Computed values

r2SCAN gives Er3Cu3Sb4 (I-43d) a bulk modulus B_0 of 85 GPa. r2SCAN+rVV10 predicts that monoclinic Y2O3 has a bulk modulus B_0 of 157 GPa. In the lab, it shows a bulk modulus of 159 GPa (powder, pressure-volume equation of state). r2SCAN gives KCePd6Se8 (Pm-3) a bulk modulus B_0 of 83 GPa. r2SCAN predicts that Ni4Ir3 (I4/mmm) has a bulk modulus B_0 of 258 GPa. r2SCAN+rVV10 predicts that ScHf6N (C2/c) has a bulk modulus B_0 of 121 GPa. r2SCAN+U predicts that Ca(VO)2(PO4)2 (Fdd2) has a bulk modulus B_0 of 124 GPa. r2SCAN gives Ti6AuSn (Pm-3) a bulk modulus B_0 of 129 GPa. r2SCAN+rVV10 gives Zr3Cd4 (I4/mmm) a bulk modulus B_0 of 90 GPa. r2SCAN gives SrCd2 (Imma) a bulk modulus B_0 of 36 GPa. r2SCAN+rVV10 predicts that Hg2Ge2As3P (C2) has a bulk modulus B_0 of 67 GPa. LDA gives Ta2CoSi2 (C2/m) a bulk modulus B_0 of 246 GPa. r2SCAN+rVV10 predicts that Pr4HgSe3 (I4/mmm) has a bulk modulus B_0 of 73 GPa. r2SCAN gives Pd23AuSb12Te12 (R3) a bulk modulus B_0 of 107 GPa. r2SCAN+rVV10 predicts that LaZn3In (I4mm) has a bulk modulus B_0 of 74 GPa. r2SCAN predicts that La2N2S (C2/c) has a bulk modulus B_0 of 91 GPa. r2SCAN gives ThAlGe (Cmcm) a bulk modulus B_0 of 92 GPa. r2SCAN+rVV10 gives NiIrSb6 (C2/m) a bulk modulus B_0 of 95 GPa. r2SCAN gives Tm4Ir7Ge6 (Im-3m) a bulk modulus B_0 of 181 GPa. r2SCAN gives ordered Ba0.5Sr0.5Hf0.5Zr0.5O3 (F-43m) a bulk modulus B_0 of 161 GPa. r2SCAN predicts that Hf2Ta2C3 (C2/m) has a bulk modulus B_0 of 232 GPa. LDA gives Y6C2N (C2/m) a bulk modulus B_0 of 73 GPa. r2SCAN+rVV10 predicts that ScCdSn (Cmmm) has a bulk modulus B_0 of 74 GPa. r2SCAN gives V5Ge3B (P63/mcm) a bulk modulus B_0 of 134 GPa. r2SCAN predicts that KLi2BO3 (Pnma) has a bulk modulus B_0 of 52 GPa.